Computed values

According to PBE+D3(BJ), Mo2NbS6 (Cm, monoclinic) (remark: doubtful) has a density of states within about 0.4 eV of the Fermi level of 0.329 states/eV per atom. At the PBE+D3(BJ) level, a two-dimensional (2D) nanosheet of In4S3Te3 (Cm, monoclinic) (thickness of 2 layers) shows a cleavage energy of 0.38 J/m². Measurements on CdTe (wurtzite, P63mc) find a band gap of 1.53 eV (nanostructure, micro-photoluminescence). At the HSE06@PBE level, wurtzite CdTe shows a calculated band gap of 1.29 eV. At the DFT (PBE) level, the (11-20) GaScN2 surface (P3m1, trigonal) (film 5.1 angstroms in thickness) shows an ionization energy of 4.40 eV. At the HSE06@PBE level, the (001) PdSr2O3 surface (Immm, orthorhombic) (film 12.7 angstroms in thickness) shows an electron affinity of 2.07 eV. According to DFT (PBEsol), a substitutional Hf impurity at the In site (Hf_{In}) in Ga5In2P7 (Imm2, orthorhombic) (site fraction 1/4) has a substitution energy of 0.16 eV. According to DFT-LDA, SnGe2O6 (C222) has a volume of 17.9 Å³ per atom. According to DFT (PBE), a neutral C-site vacancy (V_{C}) in Ge2Si5C (Pm, monoclinic) (relative to the pure elements, supercell of 32 atoms) has a formation energy of -1.26 eV. According to WC, a neutral Sn-on-Si antisite (next to 4 Si) in SnSi7 (P-43m) (32-atom cell) has a calculated gap between filled and empty levels of 0.168 eV. At the DFT (PBEsol) level, the (11-20) SnGeSTe surface (R3m, rhombohedral) (film 4.2 angstroms in thickness) shows an electron affinity of 3.86 eV. At the DFT (PBE) level, a substitutional Sn impurity at the Ga site (Sn_{Ga}) in Al2GaLuO6 (R3, rhombohedral) (site fraction 1/4) shows a net spin moment of the cell of 0.924 μB and a largest spin moment on one atom of 0.298 μB. According to DFT (PBE), the (001) CuP2 surface (P2_1/c, monoclinic) (film 3.5 angstroms in thickness) has a work function of 4.93 eV. According to SevenNet-0 (machine-learned potential), Si2P2S (Cmc21) has a formation energy of -0.31 eV per atom. According to rev-vdW-DF2, a two-dimensional (2D) nanosheet of molysite (FeCl3) (R-3, rhombohedral) (thickness of 2 layers) (remark: not the ground state) has an ionization energy of 7.36 eV. According to DFT (PBE), the (110) surface of NiCuAl2 (P4/mmm) (4.1 Å film) has a density of states within about 0.2 eV of the Fermi level of 0.368 states/eV per atom. According to SevenNet-l3i5 (machine-learned potential), a neutral Co-site vacancy (V_{Co}) in NiCo2Si6 (P-3m1, trigonal) (relative to the pure elements, supercell of 36 atoms) has a formation energy of 1.90 eV. At the PBE+D3 level, Ga4ZnMgO8 (F-43m, cubic) shows a hole mass (harmonic mean over directions) of 2.210 m_e. According to PET-OMAD-S (machine-learned potential), the (001) rock-salt AlAs surface (film 13.3 angstroms in thickness) has a surface energy of 0.49 J/m². At the DFT-LDA level, WTaN2 (P-6m2, hexagonal) shows a density of states within about 0.4 eV of the Fermi level of 0.380 states/eV per atom. In experiments on Au (Fm-3m), the mean surface energy is 1.41 J/m² (near melting point). According to DFT (PBE), the (111) surface of Au (Fm-3m) (14.1 Å film) (remark: doubtful: it includes the strain energy of another functional's geometry) has a surface energy of 0.67 J/m². At the optB88-vdW level, cubic ReO3 (remark: doubtful) shows a density of states within about 0.4 eV of the Fermi level of 0.220 states/eV per atom. At the SevenNet-0 (machine-learned potential) level, a neutral W-on-Si antisite in WSiC2 (P63mc) (32-atom cell, from the pure elements) shows a formation energy of 1.10 eV. At the PBE+D3(BJ) level, a neutral S-site vacancy (V_{S}) (site 1 of 3) in SnNbS3Se (P3m1, trigonal) (relative to the pure elements, supercell of 24 atoms) shows a formation energy of 1.79 eV. At the DFT (PBE) level, the (110) Ni2GeSi surface (Pmm2, orthorhombic) (film 6.8 angstroms in thickness) (remark: doubtful: it includes the strain energy of another functional's geometry) shows a surface energy of 0.87 J/m². According to HSEsol, a sheet of HfSnS4 (P2/m) (2 layers) has an ionization energy of 7.25 eV. At the revPBE level, the (001) TiHfO4 surface (P2/c, monoclinic) (film 10.2 angstroms in thickness) shows an ionization energy of 5.91 eV. At the DFT (PBE) level, a (0001) film of Si3N4 (about 7 Å thick, with Sb for the outermost N) shows an ionization energy of 5.22 eV. According to DFT (PBE), a neutral Mg-site vacancy (V_{Mg}) in spinel Ga2MgO4 (Fd-3m, cubic) (relative to the pure elements, supercell of 28 atoms) has a formation energy of 8.58 eV. According to TPSS, a substitutional Zr impurity at the Hf site (Zr_{Hf}) (6-fold site) in Hf3Si2 (P4/mbm, tetragonal) (8.33% Zr doping) has a density of states within about 0.4 eV of the Fermi level of 0.678 states/eV per atom. According to DFT (PBE), a neutral O-site vacancy (V_{O}) (site 4 of 6) in Gd3LaO6 (Pm, monoclinic) (cell size N_atoms = 30) has a net spin moment of the cell of 63 μB and a largest spin moment on one atom of 6.776 μB. In experiments on WO3 (P6/mmm), the volume is 14.99 Å³/atom (diffraction). At the DFT (PBEsol) level, h-WO3 (P6/mmm, hexagonal) shows a volume of 15.0 Å³ per atom. At the DFT-LDA level, a substitutional Br impurity at the S site (Br_{S}) (next to 1 Mo and 2 Ta) in ReMo2TaS8 (Pmm2, orthorhombic) (site fraction 1/16) shows a density of states within about 0.4 eV of the Fermi level of 0.287 states/eV per atom.